At the PBEsol+U level, MgNiO₂ (space group Pmmm) (uniaxially strained by -1.5% along [001]) shows a net moment of 0.0 μB/atom.
According to HSE, Ba₄Pb₂BiAsSb₂ (space group Pm) (with the lattice vectors of Ba₄Hg₂BiAsSb₂) has a density of states within about 0.2 eV of the Fermi level of 0.130 states/eV per atom.
According to GGA-PBEsol, MnP-type PtGe (space group Pnma) (+3% biaxial strain in the (001) plane) (remark: without LO-TO splitting) has a top optical phonon of 240 cm-1.
According to GGA-PBEsol, Al₃BP₃As (space group Pmm2) ((001) plane strained biaxially by -0.5%) has an energy relative to the unstrained cell of 0.456 meV/atom and a mean in-plane stress, positive in tension of -0.766 GPa.
According to r²SCAN, iron disilicide (FeSi₂) (space group P4/mmm) (uniaxially strained by +2% along [001]) has a lattice constant a of 2.668 Å, a lattice constant c of 5.210 Å, a density of 5.015 g/cm³, a mean distance to the nearest neighbour of 2.359 Å, a shortest distance from Fe to its first shell of neighbours of 2.359 Å and a longest distance from Fe to its first shell of neighbours of 2.359 Å. When unstrained FeSi2 (ferdisilicite, tetragonal, P4/mmm) is measured, a = 2.69, c = 5.08 Å. When unstrained FeSi2 (tetragonal, P4/mmm) is measured, the density is 4.74 g/cm³ (298 K).
According to TASK, gadolinium niobate (GdNbO₄) (space group P2/c) has a net moment of 1.2 μB/atom.
At the r²SCAN level, molybdenum (Mo) ((111) biaxial strain, ε_∥ = +1.6%, ε_⊥ = 0) shows a density of states within about 0.2 eV of the Fermi level of 0.577 states/eV per atom, a mean Fermi velocity of 8.148 10⁵ m/s, a Drude plasma energy (mean over directions) of 8.331 eV, a Drude plasma energy (in the basal plane) of 8.327 eV, a Drude plasma energy (along c) of 8.338 eV and a resistivity times mean free path, ρλ (mean over directions) of 6.520 10⁻¹⁶ Ω m². Experimentally, Mo (Im-3m) has a product of resistivity and mean free path of 6.2 10⁻¹⁶ Ω m² (film, 295 K, by Fuchs' model, Fuchs-Sondheimer fit of resistivity against thickness). Experimentally, unstrained Mo (Im-3m) has a plasma energy of 7.2 eV (295 K, Drude fit) and a plasma energy of 7.46 eV (Drude fit by eye to infrared optical constants).
At the HSE level, MnCuP₄ (space group P2/m) shows a volume of 13 Å³/atom.
At the r²SCAN level, CaPt₂B₂C (space group I4/mmm) shows a density of states within about 0.2 eV of the Fermi level of 0.136 states/eV per atom, a Drude plasma energy (mean over directions) of 3.605 eV, a Drude plasma energy (in the basal plane) of 3.620 eV, a Drude plasma energy (along c) of 3.575 eV, a resistivity times mean free path, ρλ (mean over directions) of 28.05 10⁻¹⁶ Ω m² and a resistivity times mean free path, ρλ (in the basal plane) of 27.20 10⁻¹⁶ Ω m².
According to GGA-PBEsol, Cs₃RbCu₂P₂ (space group Pm) has a transverse speed of sound in a polycrystal of 1.249 km/s and an elastic Debye temperature of 133.7 K.
According to r²SCAN, LiRuF₆ (space group R-3) has a net moment of 0.4 μB/atom.
According to HSE, Ta3B4 (space group Immm) has a density of states within about 0.2 eV of the Fermi level of 0.220 states/eV per atom.
According to GAM, RbPN₂ (space group Fd-3m) (remark: doubtful) has a hole mass (harmonic mean over directions) of 0.744 m_e.
According to r²SCAN, MnGa (space group P2₁3) (at a pressure of 10 GPa) has a lowest optical phonon at the zone centre (negative if imaginary) of 74.52 cm⁻¹.
According to r²SCAN, TiCo2ZnGe2 (space group P-3m1) (on the lattice of ScCo2ZnGe2) has a mean distance to the nearest neighbour of 2.471 Å and a mean distance from the Ti site to its 14 nearest neighbours of 3.000 Å.
At the PBEsol+D3(BJ) level, wurtz-stannite Ag₂CdSiS₄ (shear strain of +2.4% between the [010] and [100] directions) shows a calculated band gap of 1.3 eV. When unstrained Ag2CdSiS4 (Pmn21) is measured, the band gap is 2.56 eV (powder, diffuse reflectance).
At the HSE level, YLu₃Co₄C₄ (space group I-42m) shows a density of states within about 0.4 eV of the Fermi level of 0.297 states/eV per atom, a spin polarisation near the Fermi level of -30.86 % and a largest spin moment on one atom of 2.012 μB.
At the SCAN+rVV10 level, NaLiIn2O4 (space group I-4) shows a mean electron mass of 0.33 m_e.
According to r²SCAN, NaLiPdF₆ (space group P312) has a static permittivity of 5.
According to HSE, RbK₂Cl₃ (space group P-3m1) has an energy of formation of -2.1 eV/atom.
According to HSE12, NbCuNi₆ (space group Cmmm) ((001) plane strained biaxially by -1%) has a volume of 11 Å³/atom.
At the HSE level, VGaF₆ (space group R-3) ((0001) plane strained biaxially by +1.5%) shows a net moment of 0.2 μB/atom.
At the r²SCAN level, SrAuIn2Ge (space group I4mm) shows a resistivity times mean free path, ρλ (along c) of 55.88 10⁻¹⁶ Ω m².
At the r2SCAN+D3(BJ) level, Ba2CdH6 (space group Fm-3m) shows a volume of 15 Å³/atom.
According to HSE, Cd₃HgS₂Te₂ (space group P3m1) (at a pressure of 6 GPa) has a lowest optical phonon at the zone centre (negative if imaginary) of 10.74 cm⁻¹.
At the BEEF-vdW level, Ag₃TaS₃Te (space group R3m) shows a calculated smallest direct gap of 2.169 eV.
According to revPBE0, SnGeTiO₆ (space group P312) has a lowest optical phonon at the zone centre (negative if imaginary) of 111.3 cm⁻¹.
According to optB86b-vdW, Cd₅OSe₄ (space group I-4m2) has a calculated smallest direct gap of 0.191 eV.
At the r²SCAN level, CuAgCdGeS2Te2 (space group P1) shows a mean electron mass of 0.08 m_e.
According to PET-OMat-S (machine-learned potential), Ga₄BAs₃Sb₂ (space group R3m) has a shear modulus (Hill average) of 30.97 GPa, a Young's modulus (Hill average) of 78.43 GPa, an elastic constant C11 of 93.53 GPa, an elastic constant C12 of 35.98 GPa, an elastic constant C13 of 30.16 GPa and an elastic constant C33 of 126.0 GPa.
According to GGA-PBEsol, Ru₂CoAl₄ (space group R-3m) (uniaxially strained by +2% along [11-20]) has a volume of 14 Å³/atom.
According to r²SCAN, ZnHg₃S₂Te₂ (space group R3m) (with the lattice vectors of CdHg₃S₂Te₂) (remark: without LO-TO splitting) has a top optical phonon of 253 cm-1.